First-principles data

MACE-MPA-0 (machine-learned potential) run on Au2In3Zn (Pn-3m), keeping the Au2Al3Zn lattice finished: isotropic shear modulus μ (Hill approximation) = 12.96 GPa, Young's modulus E in the Hill approximation = 38.09 GPa, elastic stiffness coefficient c11 = 230.6 GPa, elastic stiffness coefficient c12 = 198.8 GPa, elastic stiffness coefficient c44 = 11.30 GPa, Poisson's ratio (Voigt–Reuss–Hill average) = 0.470
GGA-PBEsol run on CuPd2Ta (P4/mmm) finished: ΔH_f = -0.27 eV per atom
PET-OMAD-S (machine-learned potential) run on MgHg3S4 (R3m) finished: elastic stiffness coefficient c44 = 12.98 GPa, Poisson's ratio (Voigt–Reuss–Hill average) = 0.384, longitudinal wave velocity of the polycrystalline aggregate = 3.479 km/s, isotropic aggregate V_S = 1.509 km/s, Debye temperature from elastic constants = 174.5 K
HSE run on cubic antiperovskite Ca3GeO (Pm-3m), at 1 GPa finished: lattice constant a = 4.699 angstrom, volumetric mass density = 3.343 g/cc, average nearest-neighbor distance = 2.544 angstrom, minimum first-shell coordination distance d_min of O = 2.349 angstrom, longest center-to-vertex distance in the O coordination polyhedron = 2.349 angstrom, change in cell volume = -1.536 %; vs measured: Ca3GeO (Pm-3m) at ambient pressure: a = 4.728 Å (diffraction)
SevenNet-l3i5 (machine-learned potential) run on Nb2O6SnSr (R3m), under 4 GPa finished: V/N = 13.7 Å³ per atom
GGA-PBEsol run on alpha-trilithium antimonide finished: V/N = 19.3 Å³ per atom; vs measured: volume = 19.88 Å³/atom (diffraction)
LDA run on Ca5P8 (C2/m), +1% equibiaxial strain in (001) finished: m_h* (harmonic average over directions) = 0.620 m0
BEEF-vdW run on InRu3Ta8 (P4/mmm) finished: ΔH_f = -0.12 eV per atom